Computed values

* Ti2GaAl (Cmmm, no. 65): r²SCAN (remark: without LO-TO splitting) highest phonon wavenumber at q = 0 (without LO–TO splitting) 350 1/cm
* CuFeV4O12 (P-1): CHGNet 0.3.0 (machine-learned potential) Hill shear modulus 17.97 GPa, aggregate Young's modulus Y (VRH) 44.86 GPa, ν_H 0.248, speed of sound (longitudinal, polycrystalline) 3.884 km/s, transverse elastic wave velocity in the polycrystal 2.248 km/s, Debye temperature from elastic constants 313.1 K
* NbTaTi2Si4 (Pmm2, no. 25): DFT-LDA N(E) within ~0.2 eV of E_F 0.548 states/eV per atom
* VTaTe4 (P2/m, no. 10): GGA-PBEsol average Ta-site bond length (6 nearest neighbors) 2.764 angstrom
* WMoSe2Te2, sheet: GGA-PBEsol lattice parameter a 3.328 angstrom, unit-cell edge length b 6.066 angstrom, nearest-neighbor distance averaged over all atoms 2.602 angstrom, vertical height h between the lowest and highest atoms 3.956 angstrom
* InGaP2 (P3m1, no. 156): GGA-PBE mean atomic volume 24 Å³/atom
* Cd5SeTe4 (R3m, no. 160): PET-OMAD-S (machine-learned potential) ΔH_f -0.4 eV/atom
* α-quartz GeO2: GGA-PBE mean atomic volume 14 Å³/atom [expt.: volume 13.54 Å³/atom (298 K, diffraction)]
* Re (P63/mmc, no. 194), uniaxial strain ε = +2% along [0001]: PET-MAD-S 1.6 (machine-learned potential) (remark: without LO-TO splitting) highest phonon wavenumber at q = 0 (without LO–TO splitting) 149 1/cm
* Cu2SnO4 (Pbam, no. 55): GGA-PBEsol ΔH_f -1.0 eV/atom
* HfSnS4 (Cmmm, no. 65): RPBE+SOC N(E) within ~0.2 eV of E_F 0.066 states/eV per atom
* Li2BiNbO6 (R-3, no. 148): GGA-PBEsol mean atomic volume 11 Å³/atom
* GaAlSb2 (R3m, no. 160): DFT-LDA theoretical density 4.989 g/cc, nearest-neighbor distance averaged over all atoms 2.633 angstrom
* ZrSn3S8, sheet: r2SCAN+rVV10 electron affinity (EA) 5.9 eV
* HfZr2CN2 (I4mm, no. 107), +2.4% biaxial strain parallel to (001), zero out-of-plane strain: MACE-MPA-0 (machine-learned potential) strain-induced change in total energy 25.72 meV atom⁻¹, ⟨σ_∥⟩ (tension positive) 13.07 GPa
* InAlO3 (Cm, no. 8): MACE-MPA-0 (machine-learned potential) mean atomic volume 12 Å³/atom
* HAlO2 (Pmn21): GGA-PBE Hill shear modulus 129.8 GPa, aggregate Young's modulus Y (VRH) 302.5 GPa, ν_H 0.166, speed of sound (longitudinal, polycrystalline) 9.734 km/s, transverse elastic wave velocity in the polycrystal 6.162 km/s [expt.: shear modulus 145.2 GPa (single crystal, Brillouin scattering), longitudinal speed of sound 10.04 km/s (single crystal, 295 K, Brillouin scattering), transverse speed of sound 6.41 km/s (single crystal, 295 K, Brillouin scattering)]
* InGaNSb (Cm, no. 8): r2SCAN+rVV10 N(E) within ~0.2 eV of E_F 0.222 states/eV per atom
* GaPO4 (I-4, no. 82), uniaxial strain ε = +2.4% along [110]: GGA-PBEsol m_e* 0.56 m0
* Sn3SiGe4 (P-43m, no. 215), (001) biaxial strain, ε = +1.6%: r²SCAN N(E) within ~0.2 eV of E_F 0.018 states/eV per atom
* KSrZrNbO6 (P4/nmm, no. 129), (001) biaxial strain, ε = +1.5%: r²SCAN strain-induced change in total energy 7.348 meV atom⁻¹, ⟨σ_∥⟩ (tension positive) 5.767 GPa
* W2CSi (R-3m, no. 166): PBEsol+SOC N(E) within ~0.2 eV of E_F 0.499 states/eV per atom, avg. Fermi velocity v_F 4.855 10⁵ m/s
* Cd3Be3SSe5 (P3m1, no. 156), (0001) biaxial strain, ε = -3%: GGA-PBE (0001) out-of-plane strain 1.571 %
* Cu2ZnSnS4 (I-4, no. 82), (001) biaxial strain, ε = +3%: r²SCAN lattice parameter a 5.575 angstrom, unit cell dimension c 10.41 angstrom, theoretical density 4.509 g/cc, nearest-neighbor distance averaged over all atoms 2.342 angstrom, d_min(Sn–first shell) 2.450 angstrom, maximum first-shell Sn–neighbour separation r_max 2.450 angstrom [expt.: unstrained Cu2ZnSnS4 (I-4): density 4.404 g/cm³ (single crystal); unstrained Cu2ZnSnS4 (kesterite, I-4): a = 5.433, c = 10.837 Å (298 K, powder XRD)]
* pyrite-type CuS2, uniaxial strain ε = -3% along [111]: GGA-PBEsol mean atomic volume 15 Å³/atom [expt.: unstrained CuS2 (Pa-3): volume 16.17 Å³/atom (diffraction)]
* L12 AuCu3: GGA-PBEsol lattice parameter a 3.713 angstrom, theoretical density 12.57 g/cc, nearest-neighbor distance averaged over all atoms 2.626 angstrom, d_min(Au–first shell) 2.626 angstrom, maximum first-shell Au–neighbour separation r_max 2.626 angstrom [expt.: a = 3.746 Å (polycrystal, X-ray diffraction)]
* GeSiC2 (P-4m2, no. 115), (001) biaxial strain, ε = -0.75%: GW (G0W0@LDA) calculated bandgap 2.3 eV
* HfZrS2Se2, sheet, +1.5% equibiaxial in-plane strain: GGA-PBE strain-induced change in total energy 4.608 meV atom⁻¹, avg. in-plane σ_2D (tension > 0) 1.200 N/m
* MgCdGeSiO6 (R3, no. 146): GGA-PBEsol m_e* 0.30 m0
* Hg2CdSTe2 (Imm2, no. 44), keeping the Hg2ZnSTe2 lattice: GGA-PBEsol (remark: without LO-TO splitting) highest phonon wavenumber at q = 0 (without LO–TO splitting) 275 1/cm
* Cd2STe (P3m1, no. 156): PBE+D4 mean atomic volume 30 Å³/atom
* InGa3P3Sb (Pmm2, no. 25): PW91 N(E) within ~0.2 eV of E_F 0.019 states/eV per atom